Computed values

According to HSE, AgAuSb (No. 129) has an electronic DOS in a window of about ±0.4 eV centered on the Fermi energy of 0.253 states/eV per atom and a highest Γ-point phonon frequency of the simulation cell of 156.1 cm⁻¹.

At the r²SCAN+SOC level, ordered LaPdZn$_{0.5}$Hg$_{0.5}$Ga$_2$ (No. 21) shows an electronic DOS in a window of about ±0.4 eV centered on the Fermi energy of 0.559 states/eV per atom.

According to BEEF-vdW, WCuAl (No. 129) has an electronic DOS in a window of about ±0.4 eV centered on the Fermi energy of 0.429 states/eV per atom.

At the HSE level, AgSn$_2$ (No. 140) shows an electronic DOS in a window of about ±0.4 eV centered on the Fermi energy of 0.381 states/eV per atom.

According to LDA, PtNiIrAl3 (P4mm) has an electronic DOS in a window of about ±0.4 eV centered on the Fermi energy of 0.336 states/eV per atom.

At the r²SCAN+SOC level, In$_2$Al$_5$As$_6$Bi (No. 160) shows an electronic DOS in a window of about ±0.4 eV centered on the Fermi energy of 0.102 states/eV per atom.

At the TPSS level, SrAlO3 (Pm-3m) shows an electronic DOS in a window of about ±0.4 eV centered on the Fermi energy of 0.719 states/eV per atom.

According to TPSS, Hf2Ti2In (Immm) has an electronic DOS in a window of about ±0.4 eV centered on the Fermi energy of 1.128 states/eV per atom.

According to HSEsol+SOC, TiNiSi$_4$ (No. 12) has an electronic DOS in a window of about ±0.4 eV centered on the Fermi energy of 0.257 states/eV per atom.

At the r²SCAN+D3(BJ) level, pyrochlore Lu$_2$V$_2$O$_7$ shows an electronic DOS in a window of about ±0.4 eV centered on the Fermi energy of 0.222 states/eV per atom, a spin polarisation near the Fermi level of 99.98 % and a largest atomic spin magnetic moment of 0.886 Bohr magnetons. Experiment gives it an ordered moment of 0.97 μB (powder, for V, 5 K, SQUID saturation moment per V).

According to WC, CoPtNi$_2$N (No. 123) (remark: not the ground state) has an electronic DOS in a window of about ±0.4 eV centered on the Fermi energy of 1.423 states/eV per atom and a largest atomic spin magnetic moment of 1.214 Bohr magnetons.

At the GGA-PBEsol level, Mo$_4$Cr (No. 2) shows an electronic DOS in a window of about ±0.4 eV centered on the Fermi energy of 0.737 states/eV per atom.